First-principles data

Formula & Space group & System & Functional & Remark & Volume [Å^3/atom] & measured \\
\hline
MoFe2B4 & Immm & - & SevenNet-l3i5 (machine-learned potential) & - & 8.3 & volume 8.47 Å³/atom (diffraction) \\
Fr2ZrH6 & P-3m1 & - & DFT (r2SCAN) & - & 21.3 & - \\
Ag2AlTlS4 & I-4 & - & PET-OMat-S (machine-learned potential) & - & 24.0 & - \\
SmSeF & R-3m & - & SevenNet-0 (machine-learned potential) & - & 23.1 & - \\
CaNbVO6 & P-1 & P-1 order with 33% unlike pairs & DFT (PBEsol) & doubtful: it relaxed to a cell whose proportions differ from the given one's by over 8% & 13.0 & - \\
V5Pd & C2/m & - & hybrid DFT (HSE06) & - & 13.2 & - \\
AgAl2S4 & P-42m & - & rMS-RPBEl & - & 22.8 & - \\
CaAg2GeO4 & I222 & - & SevenNet-0 (machine-learned potential) & - & 14.6 & - \\
hcp nickel & - & -1% biaxial strain in the (10-10) plane & MEAM (force field) & - & 10.8 & unstrained Ni (Fm-3m): volume 10.94 Å³/atom (293 K, diffraction) \\
MgPdNiIn & F-43m & - & PET-OMat-S (machine-learned potential) & - & 16.0 & - \\
Zn2HgS3 & P1 & - & hybrid DFT (HSE06) & - & 19.8 & - \\
Ga2AlB2P5 & R3m & R3m order with 14% unlike pairs & DFT (PBEsol) & - & 16.6 & - \\